Calculated properties

formula	space group	system	functional	result	lab value
HfMo₃S₅Te₃	P3m1, trigonal	-	HSE06+D3(BJ)	bulk modulus 67 GPa	-
Cd₄HgTe₅	R3m, rhombohedral	under +4.5% shear between [112̄0] and [0001]	r2SCAN	theoretical band gap 0.5 eV	unstrained Cd4HgTe5 (alloy, F-43m): band gap 1.05 eV (300 K, optical transmission)
Cs₂PbBrI₃	Immm, orthorhombic	-	PBEsol	hole mass (harmonic mean over directions) 0.258 m_e	-
Hg₂MgZn₃S₆	Cm, monoclinic	-	PBEsol	volume 22 Å³ per atom	-